Simulation summary

With HSE06, we obtain for InGa$_{5}$BN$_{7}$ in R3m a mean electron mass of 0.22 m_e.
With r2SCAN, we obtain for LaAuAl in Imm2 (same cell size and shape as LaZnAl) a mean distance to the nearest neighbour of 2.813 Å and a mean distance from the Au site to its 4 nearest neighbours of 2.782 Å.
Calculations on Y$_{4}$BiP$_{2}$Se in P2/m with MACE-MPA-0 (machine-learned potential) yield a shear modulus (Hill average) of 48.26 GPa, a Young's modulus (Hill average) of 119.2 GPa, a Poisson's ratio (Hill average) of 0.235, a longitudinal speed of sound in a polycrystal of 4.897 km/s, a transverse speed of sound in a polycrystal of 2.884 km/s and an elastic Debye temperature of 324.4 K.
With r2SCAN, we obtain for BaMg2CdGa in I4mm a density of states within about 0.2 eV of the Fermi level of 0.566 states/eV per atom, a Drude plasma energy (mean over directions) of 4.207 eV, a Drude plasma energy (in the basal plane) of 3.745 eV, a Drude plasma energy (along c) of 5.005 eV, a resistivity times mean free path, ρλ (mean over directions) of 18.09 10⁻¹⁶ Ω m² and a resistivity times mean free path, ρλ (in the basal plane) of 19.54 10⁻¹⁶ Ω m².
With SCAN, we obtain for MoPt$_{2}$Au$_{2}$ in P$\bar{3}$m1 (uniaxially strained by +2% along [1$\bar{1}$00]) a calculated band gap of 0.00 eV.
With r2SCAN, we obtain for TiTaAgAl in Pmmm an energy of formation of -0.06 eV/atom.
With LDA, we obtain for PbCd$_{4}$SeTe$_{4}$ in I4/mmm (same cell size and shape as PbSn$_{4}$SeTe$_{4}$) a density of states within about 0.2 eV of the Fermi level of 0.448 states/eV per atom.
When unstrained NbSiAs (P4/nmm) is measured, the volume is 16.04 Å³/atom (diffraction). With r²SCAN+rVV10, we obtain for NbSiAs in P4/nmm (biaxial ε$_{∥}$ = -1%, (110) plane) a volume of 15.8 Å³/atom.
With PBEsol, we obtain for cubic spinel ZnIn$_{2}$O$_{4}$ a volume of 12.7 Å³/atom.
With N12-SX, we obtain for RbPbH$_{2}$ in C2 a calculated smallest direct gap of 2.206 eV and a hole mass (harmonic mean over directions) of 1.209 m_e.
With HSE06, we obtain for ordered Rb$_{0.5}$K$_{0.5}$Cl in Fm$\bar{3}$m a lowest optical phonon at the zone centre (negative if imaginary) of 88.52 cm⁻¹.
Calculations on In4AlN5 in R3m (-3% uniaxial strain along [1-100]) with HSE06 yield a volume of 14.3 Å³/atom.
Calculations on HfZr$_{2}$O in Cmmm (same cell size and shape as HfTi$_{2}$O) with LAK yield a calculated band gap of 0.00 eV.
With r2SCAN, we obtain for ordered ZnS$_{0.6}$Te$_{0.4}$ in Imm2 a volume of 22.8 Å³/atom.
Calculations on TiMoSiC3 in P3m1 with optB88-vdW yield a volume of 12.2 Å³/atom.
Calculations on Ba$_{2}$ZnF$_{6}$ in P$\bar{3}$m1 (uniaxially strained by -0.75% along [0001]) with r2SCAN yield a mean transverse strain of 0.249 %.
With optB88-vdW, we obtain for ZrSiC$_{2}$ in Pmn2$_{1}$ (same cell size and shape as TiSiC$_{2}$) a calculated band gap of 0.46 eV.
Calculations on CoBiS in Pmn2$_{1}$ with LDA yield an energy of formation of -0.30 eV/atom.
With PBEsol, we obtain for Li$_{3}$Tl in Fm$\bar{3}$m (under an applied pressure of 3 GPa) (remark: without LO-TO splitting) a top optical phonon of 387 cm-1.
With PBEsol, we obtain for NaLaHfSnO$_{6}$ in R3 a volume of 13.0 Å³/atom.
Calculations on LaWN$_{3}$ in P2$_{1}$/m with r2SCAN yield an energy of formation of -1.19 eV/atom.
Calculations on Zr$_{2}$TiPd$_{3}$Zn$_{6}$ in Imm2 with PBEsol yield a density of states within about 0.4 eV of the Fermi level of 0.447 states/eV per atom, a shear modulus (Hill average) of 34.99 GPa, a Young's modulus (Hill average) of 96.93 GPa, a highest zone-centre vibration of the computed cell of 268.4 cm⁻¹, an energy of mixing from TiPdZn2 and ZrPdZn2 in the F-43m structure of -0.845 meV/atom and a Poisson's ratio (Hill average) of 0.385.
Calculations on SmBi$_{2}$O$_{4}$Cl in P4/mmm with HSEsol yield a largest spin moment on one atom of 4.918 μB.
In the lab, MgZn3Te4 (alloy, F-43m) shows a band gap of 2.4 eV (UV-vis-NIR transmittance). Calculations on MgZn3Te4 in P-4m2 with HSE06 yield a calculated smallest direct gap of 2.388 eV.
Calculations on LiVN$_{2}$ in I$\bar{4}$2d with PBEsol yield a static permittivity of 20.6.
With PBEsol, we obtain for HfZrV10 in C2/m a volume of 14.4 Å³/atom.
With HSE06, we obtain for ordered ZnS$_{0.25}$Se$_{0.75}$ in P3m1 (under an applied pressure of 4.5 GPa) a volume of 21.0 Å³/atom.
With PET-OMat-S (machine-learned potential), we obtain for Gd$_{2}$AsN in P4/mmm an elastic constant C44 of 42.78 GPa, a Poisson's ratio (Hill average) of 0.230, a longitudinal speed of sound in a polycrystal of 4.581 km/s, a transverse speed of sound in a polycrystal of 2.713 km/s and an elastic Debye temperature of 324.4 K.
Calculations on ordered Mg$_{0.6}$Cd$_{0.4}$O in C2/m with HSE06 yield a calculated smallest direct gap of 3.321 eV.
With PBEsol, we obtain for VPtAl in F$\bar{4}$3m an energy of formation of -0.52 eV/atom.
Calculations on CdCuSb in F-43m with r2SCAN yield a calculated band gap of 0.00 eV.
Calculations on Ta$_{2}$Nb$_{2}$CN$_{3}$ in Amm2 with r2SCAN yield a lattice constant a of 2.868 Å, a lattice constant b of 5.943 Å, a lattice constant c of 10.29 Å, a density of 11.39 g/cm³ and a mean distance to the nearest neighbour of 2.229 Å.